DFT results

When RbCo2O6Te [R3] is calculated with r2SCAN+rVV10, the bulk modulus is 42 GPa. We ran r2SCANh on MoLiCsO4 [F-43m] and found that its formation energy is -2.30 eV per atom. When K6Po2Te [I4/mmm] is calculated with PBEsol, quasi-harmonic to first order, the mean linear thermal expansion at 300 K by PBEsol is 28.5 10⁻⁶/K, the mean Grüneisen parameter at 300 K by PBEsol is 1.26 and the thermal pressure coefficient at 300 K by PBEsol is 1.11 MPa/K. When BaTe2 [I4/mcm] is calculated with HSE06, the calculated least direct gap is 1.95 eV. We ran r2SCAN on tetragonal double perovskite WCdSr2O6 and found that its formation energy is -2.62 eV per atom. When Zr4SmSr3F25 [Cm] is calculated with PBE0, the volume is 20.2 Å³ per atom. When alpha-HgI2 is calculated with r2SCAN+rVV10, the density is 6.25 g/cm³, the energy above competing phases is -67 meV/atom and the cohesive energy is 1.54 eV/atom. As measured, it has a density of 6.28 g/cm³ (α (red, tetragonal)) and a cohesive energy of 1.31 eV per atom (heats of formation). When Rh3Cr [P63/mmc] is calculated with r2SCAN, the volume is 13.5 Å³ per atom. When V2BO4 [Pnma] is calculated with r2SCAN, the volume is 9.3 Å³ per atom. We ran PBE on Al3BC3 [P63/mmc] and found that its shear modulus is 56 GPa and its Young's modulus is 150 GPa. In the lab, Al3BC3 (phase not stated) shows a shear modulus of 64 GPa (ceramic) and a Young's modulus of 163 GPa (ceramic). We ran HSE06 on Hg6Cs2Te7 [P42nm] and found that its calculated band gap is 0.81 eV. When WCo5P3 [Amm2] is calculated with r2SCAN, the magnetisation μ0M in r2SCAN is 0.43 T. We ran r2SCAN on PtK2SiS4 [I4/mcm] and found that its magnetic moment is 0.00 μB per atom. We ran r2SCAN+rVV10 on Bi4SrTe4 [P-3m1] and found that its magnetic moment is 0.00 μB per atom. We ran r2SCAN on Mn4MgBaAs4 [I4mm] and found that its largest atomic moment is 3.83 μB, its magnetisation is 0.00 T, its size of the spin polarisation at Fermi level is 0.0 % and its lead of parallel spins over the best other order is -385 meV per magnetic atom. When Pb5Hg [P-62m] is calculated with r2SCAN, the volume is 30.1 Å³ per atom. When PdTeBr [P21/m] is calculated with r2SCAN+rVV10, the formation energy is -0.37 eV per atom. When In2Ca2S5 [P-3m1] is calculated with r2SCAN+rVV10, the density is 3.48 g/cm³, the energy above competing phases is 40 meV/atom and the cohesive energy is 4.28 eV/atom. When CoGdC [P42/mmc] (double counting: fixed, kelvin: 600) is calculated with PBEsol+DMFT at 600 K with a fixed double counting, paramagnetic, the paramagnet's gap by DMFT is 0.0 eV, the mass enhancement by DMFT is 2.4, the electronic heat capacity coefficient γ by DMFT, per formula unit is 22.0 mJ/(mol K²), the paramagnet's largest lasting local moment along one axis by DMFT is 0.7 μB and the largest instantaneous local moment along one axis by DMFT is 1.55 μB. We ran r2SCAN+rVV10 on CuMn2RbSb2 [I4/mmm] and found that its magnetic moment is 0.00 μB per atom. We ran DD-r2SCANH with spin-orbit coupling on PbCs2F6 [P63mc] and found that its calculated band gap is 8.84 eV. When VNa3OS3 [Cmc21] is calculated with PBE, the calculated least direct gap is 1.95 eV. We ran the RPA on formation and cohesion (on PBEsol's orbitals) on BN [F-43m] and found that its formation energy by the RPA is -1.28 eV per atom and its cohesive energy by the RPA is 6.43 eV per atom. In the lab, it shows a formation enthalpy of -266.8 kJ/mol (cubic (c-BN), 298 K, fluorine combustion calorimetry) and a cohesive energy of 6.76 eV per atom (with the zero-point energy taken out). We ran PBEsol+DMFT at 600 K on Ca3Cu2O4Cl2 [I4/mmm] (double counting: following, kelvin: 600) and found that its magnetic ions' share of the states at the poorer edge of the gap by DMFT, taken as 0 if there is no gap or a wide band sets it is 66 %.